VNbO4 (space group P-42_1m) by SevenNet-l3i5 (machine-learned potential) -> K_0 205 GPa
CoNi3Si8 (space group Pm-3m), neutral Vac_Ni, periodic cell with 24 atoms by r²SCAN -> N(E) within ~0.4 eV of E_F 0.200 states/eV per atom
hexagonal trilithium phosphide by r²SCAN (remark: doubtful: it includes the strain energy of another functional's geometry) -> heat of formation -0.80 eV per atom
ordered In0.5Ga0.5N (space group R-3m) by GGA-PBEsol -> computed lowest direct bandgap 0.415 eV [measured: In0.5Ga0.5N (alloy, wurtzite, P63mc): band gap 1.75 eV (film, 295 K, optical absorption)]
trinickel disulphide (space group R32) by r2SCAN+rVV10 -> N(E) within ~0.2 eV of E_F 0.386 states/eV per atom
ordered In0.8Al0.2As (space group R3m), (11-20)-oriented surface, slab thickness = 4.3 Å by RPBE -> ionization potential (IP) 5.03 eV
LiSiNO (space group Pca21), (100) surface, 7.8 Å film by rev-vdW-DF2 -> ionization potential (IP) 6.21 eV
hexagonal close-packed yttrium, (0001)-oriented surface, slab thickness = 11.1 Å by WC -> N(E) within ~0.2 eV of E_F 2.438 states/eV per atom
wurtzite LiBr (space group P63mc), Cu substituting for Li, 1 in 18 by HSEsol -> computed width of the largest electronic gap close to E_F 4.588 eV, computed HOMO-LUMO gap 4.588 eV [measured: undoped LiBr (NaCl structure, Fm-3m): band gap 7.95 eV]
ScCu2InO4 (space group P2/m), neutral In_Cu (site 2 of 2), periodic cell with 32 atoms by r²SCAN -> computed width of the largest electronic gap close to E_F 0.909 eV, computed HOMO-LUMO gap 0.909 eV
HfSiN2O (space group P2_1), Ga_Si, 1/6 substitution by PET-OMat-S (machine-learned potential) -> substitution energy 3.30 eV
yttrium disilicide (space group P6/mmm), neutral C_i, 24-atom supercell, Y-rich conditions by PW91 (remark: doubtful: it includes the strain energy of another functional's geometry) -> E_form 1.70 eV
Sn2SiGe3 (space group P3m1) by GGA-PBEsol -> lattice parameter along the a axis 4.190 Å, c 10.28 Å
CaHgF4 (space group Cmmm), (010)-oriented surface, slab thickness = 11.1 Å by rSCAN -> electron affinity (EA) 5.13 eV
TiCo4Al (space group F-43m) by r²SCAN -> N(E) within ~0.4 eV of E_F 1.222 states/eV per atom
SnSi3H, sheet by HSE03 -> computed E_gap 1.30 eV